Computed values

Crystal, Space group, System, Theory, Remark, Formation energy per atom [eV per atom], measured
In2Al5N6As, No. 160, -, DFT-PBEsol, -, -0.8, -
VTi5ZrN7, No. 160, -, DFT-PBEsol, -, -1.8, -
MgGeIn2Ga2O8, No. 8, -, DFT-PBEsol, -, -1.8, -
Fe7Sn, I4/mmm, -, PET-OMat-S (machine-learned potential), -, 0.0, -
WRhCoCu, No. 216, -, MACE-MPA-0 (machine-learned potential), -, 0.1, -
MnCu2Ga, No. 123, -, DFT-HSE06, not the ground state; doubtful: it includes the strain energy of another functional's geometry, -0.1, -
B6P3AsSb2, No. 156, -, DFT-HSE06, -, 0.0, -
GeCPb6, No. 35, -, rev-vdW-DF2, doubtful: it includes the strain energy of another functional's geometry, 0.5, -
MgY2HfO6, No. 146, -, MS0, doubtful: it includes the strain energy of another functional's geometry, -3.6, -
Mg2Cu, No. 225, -, RPA@r2SCAN, -, 0.1, Mg2Cu (Fddd): formation enthalpy -28.65 kJ/mol (calorimetry)
HfNi2Zn, No. 123, -, DFT-PBEsol, -, -0.4, -
AuInSe2, No. 122, -, DFT-HSE06, -, -0.4, -
Ca2AlGaN2, Ima2, -, DFT-r2SCAN, -, -0.9, -
La4SbP2Se, No. 10, -, r2SCAN+SOC, -, -1.9, -
ordered Hg0.5Mg0.5Se0.5Te0.5, No. 115, -, WC, doubtful: it includes the strain energy of another functional's geometry, -0.6, -
Ni2PdAuSn2, No. 129, -, PET-OMat-S (machine-learned potential), -, -0.2, -
WGe2 (tungsten digermanide), No. 180, -, DFT-r2SCAN, -, 0.2, -
Ni4CoAl5, No. 123, -, DFT-PBEsol, -, -0.7, -
Nb5MoC3N3, No. 156, -, DFT-HSE06, doubtful: it includes the strain energy of another functional's geometry, -0.7, -
LaYSi2O7, No. 12, "C2 ordering, 67% unlike pairs", WC, doubtful: it includes the strain energy of another functional's geometry, -3.3, -
BaMgAg2As2O8, P-3, -, TM, doubtful: it includes the strain energy of another functional's geometry, -1.7, -
Sc2InGa2N5, P-1, P-1 order with 56% unlike pairs, PET-OMAD-S (machine-learned potential), -, -0.8, -
MnSnNi6, No. 123, -, AM05, doubtful: it includes the strain energy of another functional's geometry, -0.1, -
CoSnBiSb, No. 6, -, DFT-r2SCAN, doubtful: it includes the strain energy of another functional's geometry, 0.3, -
Mg5Y, P4/mmm, -, DFT-r2SCAN, -, -0.1, -
V2Pt3S4Se6, No. 156, -, r2SCAN+D3(BJ), doubtful: it includes the strain energy of another functional's geometry, -0.6, -
ordered Sn0.8Ge0.2Te, No. 79, -, DFT-PBEsol, -, -0.2, -
In2Al2PAs3, Cmmm, -, PBEsol+D3, doubtful: it includes the strain energy of another functional's geometry, -0.1, -
FeNi7B4, No. 35, -, r2SCAN+rVV10, doubtful: it includes the strain energy of another functional's geometry, -0.3, -
UCo2Ni2In, Imm2, -, DFT-PBEsol, -, -0.2, -
La2ZnPtO6, P21/c, -, DFT-PBEsol, -, -2.3, -
FeAg3, No. 221, -, PET-OMat-S (machine-learned potential), not the ground state, 0.3, -